Computed values

Formula	Symmetry	Case	Theory	Remark	Result	measured
monoclinic AuCoAs4	C2/m, monoclinic	-	rev-vdW-DF2	-	ΔE_f 0.14 eV/atom	-
monoclinic ordered CdS0.25Se0.25Te0.5	Pm, monoclinic	under 2 GPa	PBEsol	-	mean atomic volume 29.6 Å^3/atom	-
Ru4RhCo3	Pmm2	+1% biaxial strain in the (001) plane	PBEsol	doubtful	magnetic moment 0.34 μ_B/atom	-
rhombohedral ordered YSc0.5In0.5N2	R3m, rhombohedral	biaxial ε_∥ = -3%, (0001) plane	PET-MAD-S 1.6 (machine-learned potential)	-	strain energy E_s 30.42 meV/atom; average in-plane stress (σ_xx + σ_yy)/2 (tensile > 0) -12.78 GPa	-
rhombohedral indium(III) sulfide	R-3m, rhombohedral	biaxially strained by +1.5% in the (0001) plane, cell otherwise fixed	r2SCAN+rVV10	without LO-TO splitting	maximum zone-center phonon frequency (no LO-TO splitting) 286 cm^-1	unstrained In2S3 (tetragonal defect spinel, I41/amd): highest zone-centre phonon 367 cm⁻¹ (Raman scattering)
ZrTi2N3	P-3m1	+3% biaxial strain in the (0001) plane, other dimensions held	PET-MAD-S 1.6 (machine-learned potential)	-	strain energy E_s 29.05 meV/atom; average in-plane stress (σ_xx + σ_yy)/2 (tensile > 0) 14.32 GPa	-
cubic SrZrO3	Pm-3m	-	HSEsol	-	computed band-gap energy 4.84 eV	-
rhombohedral GaSc3O6	R3, rhombohedral	-	r²SCAN	doubtful	m_h* (harmonic average over directions) 1.570 m₀	-
orthorhombic ordered Sr0.5Ca0.5TiO3	Amm2, orthorhombic	-	HSE06	-	computed smallest direct gap 3.956 eV	-
Ba2Mg2FeF10	C2/m	-	r²SCAN	-	highest spin magnetic moment among all atomic sites 3.700 Bohr magnetons	-
monoclinic ordered Mg0.375Cd0.125Zn0.5O	Pm, monoclinic	under 3 GPa	PBE	-	longest O bond length in the first coordination shell 2.242 Å; volume change -2.388 %	-
monoclinic ZrHf2SiO8	P2, monoclinic	-	PBE+U	doubtful	m_h* (harmonic average over directions) 3.323 m₀	-
cubic germanium monoselenide	-	under 2 GPa	r2SCAN+SOC	-	mean atomic volume 21.5 Å^3/atom	GeSe (Pnma) at ambient pressure: volume 22.57 Å³/atom (diffraction)
hexagonal NiK5As2	P63/mmc, hexagonal	-	PBE	-	ΔE_f -0.29 eV/atom	-
WMoS2Se2	P-6m2	-	PBE+D3(BJ)	-	electron effective mass m* 0.63 m₀	-
monoclinic Si8C5Ge3	Cm, monoclinic	uniaxially strained by -1.2% along [001]	PBEsol	-	mean atomic volume 13.5 Å^3/atom	-
monoclinic WGeSi	Cm, monoclinic	uniaxial [100] strain of +2.4%, laterally clamped	PBEsol	-	mean NN distance 2.636 Å; d_min(Ge–first shell) 2.644 Å; longest Ge bond length in the first coordination shell 2.784 Å	-
InAgI2	-	2D sheet	PBE	-	IP 5.57 eV	-
hexagonal GeSb4Te7	P-3m1	-1.6% biaxial strain in the (0001) plane	rVV10	-	strain energy E_s 3.680 meV/atom; average in-plane stress (σ_xx + σ_yy)/2 (tensile > 0) -1.130 GPa	-
InGa4As5	R3m	-	GFN1-xTB (tight binding)	without LO-TO splitting	maximum zone-center phonon frequency (no LO-TO splitting) 256 cm^-1	-
cubic SnRbCsI6	F-43m, cubic	-	optB88-vdW	doubtful	polycrystalline longitudinal sound velocity 2.162 km s⁻¹; S-wave velocity of the polycrystalline material 0.949 km s⁻¹; Debye temperature from elastic constants 90.69 K	-
monoclinic titanium orthosilicate	P2, monoclinic	-	revTPSS	doubtful	m_h* (harmonic average over directions) 2.268 m₀	-
orthorhombic Ga2CdAs2	Cmmm, orthorhombic	under 2 GPa	r2SCAN+D3(BJ)	-	computed band-gap energy 0.00 eV	-
CoNi2GeSi2	Pm	+3% biaxial strain in the (001) plane	LAK	-	computed band-gap energy 0.00 eV	-